Calculated properties

At the GGA-PBE level, Mn₃PtNi₈ (space group No. 123) (+2.4% biaxial strain in the (001) plane) shows an ε_zz (z normal to the (001) plane) of -2.780 %.

At the optB86b-vdW level, WP (space group No. 194) (at 2.5 GPa, started as wurtzite) shows an atomic volume of 17.6 Å³ per atom. In experiments on WP (Pnma) at ambient pressure, the volume is 14.39 Å³/atom (diffraction).

At the PET-MAD-S 1.6 (machine-learned potential) level, PbFCl-type CaFBr shows an atomic volume of 20.2 Å³ per atom.

At the BLYP level, CuInNF (space group P3m1) (remark: without LO-TO splitting) shows a maximum zone-center phonon frequency (no LO-TO splitting) of 504 cm⁻¹.